Calculated properties

* α-K2Hg3Sn2S8: AM05 volume 28.9 Å³ per atom; vs lab value: volume = 27.20 Å³/atom (293 K, diffraction)
* spinel FeCr2S4: vdW-DF2 volume 18.9 Å³ per atom; vs lab value: volume = 17.83 Å³/atom (diffraction)